Calculated properties

We ran GGA-PBEsol on NaCl-type CdSe (uniaxially strained by -1.5% along [001]) and found that its volume is 22.0 Å³ per atom. When unstrained CdSe (P63mc) is measured, the volume is 28.05 Å³/atom (diffraction).
We ran HSE on HfTi<sub>2</sub>Mo<sub>2</sub>N<sub>5</sub> in R3m and found that its calculated band gap is 0.00 eV.
We ran GGA-PBEsol on CaZrN<sub>2</sub> in I-42d (remark: doubtful: the cell is unstable against strain in DFT) and found that its elastic constant C11 is 220.5 GPa, its elastic constant C12 is 71.98 GPa, its elastic constant C13 is 91.66 GPa, its elastic constant C33 is 62.58 GPa and its elastic constant C44 is 57.06 GPa.
When Nb<sub>2</sub>Co<sub>2</sub>GaAs in I-42d (lattice fixed to that of Nb<sub>2</sub>Co<sub>2</sub>GaSb) is calculated with GGA-PBEsol, the hole mass (harmonic mean over directions) is 0.417 m_e.
We ran r²SCAN on CsPuCO<sub>5</sub> in P6<sub>3</sub>/mmc (remark: doubtful) and found that its electron effective mass is 9.02 electron masses.
We ran HSE on CaPb<sub>2</sub>O<sub>5</sub> in C2/c and found that its electron effective mass is 0.26 electron masses.
When Cs<sub>6</sub>RbKHg<sub>4</sub>P<sub>4</sub> in Cm is calculated with r²SCAN, the electron effective mass is 0.99 electron masses.
We ran r²SCAN on Na<sub>2</sub>Li<sub>2</sub>HfS<sub>2</sub>O<sub>2</sub> in C2/m and found that its volume is 14.7 Å³ per atom.